Computed values

| Formula | Symmetry | experiment | Method | Remark | Calculated band gap [eV] |
|---|---|---|---|---|---|
| monoclinic BaAs2O6 | C2/c | - | HSE06 hybrid DFT | - | 5.13 |
| orthorhombic zinc indium tin oxide ZnIn2SnO6 | Ibca | - | HSE06 hybrid DFT | - | 2.70 |
| rhombohedral ZnAlAsSe | R3m | - | an optimally tuned hybrid with spin-orbit coupling | - | 2.71 |
| orthorhombic uranium platinum silicide UPt2Si | Pnma | - | r2SCAN meta-GGA | - | 0.00 |
| orthorhombic Cu2CdSiSe3S | Pmn2_1 | - | r2SCAN meta-GGA | - | 1.00 |
| rhombohedral strontium tin telluride SrSn3Te4 | R-3m | - | HSE06 hybrid DFT | - | 0.77 |
| monoclinic barium cadmium oxide Ba2CdO3 | C2/c | - | HSE06 hybrid DFT | - | 3.46 |
| tetragonal Ag8Cu8Hg8Ge7MoS32 | I-4 | - | r2SCAN meta-GGA | - | 0.00 |
| monoclinic Cu2CdGeSeS3 | Cm | - | an optimally tuned hybrid with spin-orbit coupling | - | 1.54 |
| trigonal magnesium titanium oxide Mg2Ti4O9 | P-3c1 | - | r2SCAN meta-GGA | - | 0.00 |
| Y5AuTe4 | P-1 | - | HSE06 hybrid DFT | - | 0.00 |
| monoclinic ScSbS3 | P2_1/m | - | HSE06 hybrid DFT | - | 1.33 |
| triclinic lead titanium molybdenum oxide Pb27Ti2MoO33 | P1 | - | HSE06 hybrid DFT | - | 0.00 |
| Ca4Sb2S | I-42d | - | HSE06 hybrid DFT | - | 1.76 |
| trigonal bismuth nickel oxide Bi2NiO6 | P321 | - | HSE06 hybrid DFT | - | 0.39 |
| monoclinic barium magnesium tin oxide Ba7MgSn12O32 | Cm | - | r2SCANh | - | 3.44 |
| monoclinic Tl2TeS4 | P2_1/c | - | DD-r2SCANH with spin-orbit coupling | - | 1.50 |
| rhombohedral In3Se2S2 | R-3m | - | r2SCAN meta-GGA | - | 0.00 |
| Li4TiS4 | I-42m | - | r2SCAN+rVV10 | - | 2.71 |
| monoclinic Ag2CdSiTe2Se2 | C2 | - | G0W0 with spin-orbit coupling | - | 1.29 |
| K7Ca8Bi8CuCl48 | P1 | - | HSEsol | - | 4.11 |
| GdMn2Ge2 | I4/mmm | - | r2SCAN meta-GGA | - | 0.00 |
| tetragonal Cu2BeGeTe4 | I-4 | - | HSE06+D3 | - | 0.86 |
| SrCuScS3 | Cmcm | band gap = 2.24 eV (powder, diffuse reflectance) | DD-RSH-CAM with spin-orbit coupling | - | 2.38 |
| rhombohedral calcium rhodium boride Ca3Rh7B2 | R-3m | - | r2SCAN meta-GGA | - | 0.00 |
| orthorhombic Mg2OS | Pmmn | - | HSE06 hybrid DFT | - | 4.36 |
| RbCd(NO2)3 | R3 | - | HSE06 hybrid DFT | - | 4.13 |
| triclinic CsSb2Se4 | P-1 | - | r2SCAN+rVV10 | - | 1.18 |
| orthorhombic ordered Sc3.5In1.5N | Cmmm | - | HSE06 hybrid DFT | - | 0.00 |
| monoclinic magnesium zinc telluride MgZn2Te3 | Cc | - | HSE06 hybrid DFT | - | 2.59 |
| tetragonal ordered ZnTe0.25Se0.75 | I-42m | - | r2SCAN+rVV10 | - | 1.72 |
| TlPrS2 | R-3m | - | r2SCAN+rVV10 | 4f levels left out | 1.73 |